Computed values

MoS2, sheet, +1.5% uniaxial strain in its plane, at right angles to a shortest lattice vector, other dimensions held
functional: DFT (PBE)
⟨d_NN⟩: 2.414 angstrom
out-of-plane distance between the outermost atoms: 3.110 angstrom
min. S–1NN distance: 2.414 angstrom
maximum first-shell S–neighbour separation r_max: 2.425 angstrom

SiO2 in Fddd
functional: DFT (PBEsol)
volume per atom: 13.9 Å^3/atom
experiment: SiO2 (P3221): volume 12.56 Å³/atom (diffraction)

Al2Ga6Te3Se3S2 in Pm, at 4.5 GPa
functional: PBE+D3(BJ)
volume per atom: 23.2 Å^3/atom

rhombohedral La2TiScO6 in R-3
functional: DFT (PBEsol)
magnetic moment: 0.10 μ_B/atom